Simulation summary

crystal; space group; case; functional; remark; result; lab value
RbYS2; R-3m; -; PBEsol; without LO-TO splitting; top zone-centre optical mode 269 cm^-1; -
KHgAs; P63/mmc; -; PBEsol; -; calculated band gap 0.0 eV; band gap = 0.14 eV (single crystal, thermal activation fit of resistivity)
B2 CoAl; Pm-3m; +2% uniaxial strain along [001], other dimensions held; PBEsol; -; "avg. NN distance rNN 2.461 Å; min. Co–1NN distance 2.461 Å; first-shell Co bond distance (max.) 2.461 Å"; -
Ti; P6/mmm; -; PBEsol; -; "density of states N(E) averaged over approximately EF ± 0.2 eV 0.953 states/eV per atom; ⟨vF⟩ 2.329 10⁵ m/s; G_VRH 63.83 GPa; VRH Young's modulus 162.6 GPa; ΔE vs. HCP -13.81 meV atom⁻¹; isotropic Poisson ratio (VRH) 0.273"; "shear modulus = 60 GPa (polycrystal, resonant ultrasound), Young's modulus = 152 GPa (polycrystal, resonant ultrasound); Ti (P63/mmc): Poisson's ratio = 0.34 (>99% purity)"
ScAuGe; P63mc; -1% biaxial strain in the (0001) plane; PBE; -; "E_strain 3.031 meV atom⁻¹; average in-plane normal stress (+ tensile, − compressive) -2.520 GPa"; -
NaZnAs; P4/nmm; -0.75% biaxial strain in the (001) plane; PBEsol; -; "lattice constant a 4.092 Å; cell length c 7.075 Å; volumetric mass density 4.577 g/cm^3; avg. NN distance rNN 2.723 Å; min. As–1NN distance 2.563 Å; first-shell As bond distance (max.) 2.563 Å"; unstrained NaZnAs (C38, P4/nmm): a = 4.176, c = 7.088 Å
KZnAs; P63/mmc; +0.5% uniaxial strain along [0001]; HSE06@PBE; -; calculated minimum direct energy gap 1.200 eV; -
KYS2; R-3m; -; SevenNet-l3i5+D3(BJ) (machine-learned potential); -; cell volume per atom 25 A^3/atom; volume = 25.54 Å³/atom (293 K, diffraction)
TaW2N3; P-6m2; -; PBEsol; -; "bulk resistivity × MFP, basal plane 7.191 10⁻¹⁶ Ω m²; ρ0 × λ (∥ c) 10.10 10⁻¹⁶ Ω m²; isotropic Poisson ratio (VRH) 0.288; vL (polycrystal) 6.365 km/s; polycrystalline shear wave velocity 3.475 km/s; Debye temperature derived from elastic moduli 531.2 K"; -
gamma-CuTi-type ZrAg; -; +2.4% uniaxial strain along [110]; rVV10; -; cell volume per atom 21 A^3/atom; unstrained ZrAg (P4/nmm): volume = 19.85 Å³/atom (diffraction)
BaAlGeH; P3m1; -; r²SCAN0; -; calculated band gap 2.0 eV; -
TlYTe2; R-3m; -; PET-OMAD-S (machine-learned potential); -; "stiffness matrix element C44 27.87 GPa; isotropic Poisson ratio (VRH) 0.259; vL (polycrystal) 3.000 km/s; polycrystalline shear wave velocity 1.710 km/s; Debye temperature derived from elastic moduli 176.6 K"; -
rutile SnO2; -; -; rigid-ion Morse (force field); -; lowest ω_opt(Γ) (< 0 if imaginary) 171.4 cm^-1; -
ordered Ga0.5Al0.5N; R3m; -; rSCAN; -; calculated band gap 3.4 eV; -
rock salt SrS; -; +4.5% biaxial strain in the (111) plane; PBEsol; -; "E_strain 29.11 meV atom⁻¹; average in-plane normal stress (+ tensile, − compressive) 3.729 GPa"; -
A15 V3Sn; -; -; MS2; -; density of states N(E) averaged over approximately EF ± 0.2 eV 1.272 states/eV per atom; -
ZrPtGe; F-43m; +2% biaxial strain in the (111) plane; LDA; -; calculated minimum direct energy gap 1.478 eV; -
wurtzite CuI; P63mc; -; GFN1-xTB (tight binding); -; cell volume per atom 30 A^3/atom; volume = 28.51 Å³/atom (diffraction)
ordered Ta0.5Nb0.5C; P4/mmm; 1 + 1 superlattice; r2SCAN; -; ρ0 × λ (∥ c) 7.167 10⁻¹⁶ Ω m²; -
ordered K2Se0.25S0.75; Pm-3m; -; PBEsol; -; effective mass of electrons 0.34 mₑ; -
tetragonal BaWO4; -; -; PBEsol; -; "stiffness matrix element C44 26.65 GPa; frequency of the highest optical mode at Γ in the computed cell 916.6 cm^-1; isotropic Poisson ratio (VRH) 0.325; vL (polycrystal) 3.860 km/s; polycrystalline shear wave velocity 1.968 km/s; Debye temperature derived from elastic moduli 258.1 K"; -
YHg; Pm-3m; -; LDA; -; cell volume per atom 24 A^3/atom; volume = 24.96 Å³/atom (diffraction)
vacancy-ordered double perovskite Cs2SnCl6; Fm-3m; at 4.5 GPa; PBEsol; without LO-TO splitting; top zone-centre optical mode 318 cm^-1; Cs2SnCl6 (vacancy-ordered double perovskite, Fm-3m) at ambient pressure: highest zone-centre phonon = 308 cm⁻¹ (powder, Raman spectroscopy)
ordered In0.5Ga0.5N; R3m; +2.4% uniaxial strain along [0001]; GFN1-xTB (tight binding); -; cell volume per atom 15 A^3/atom; -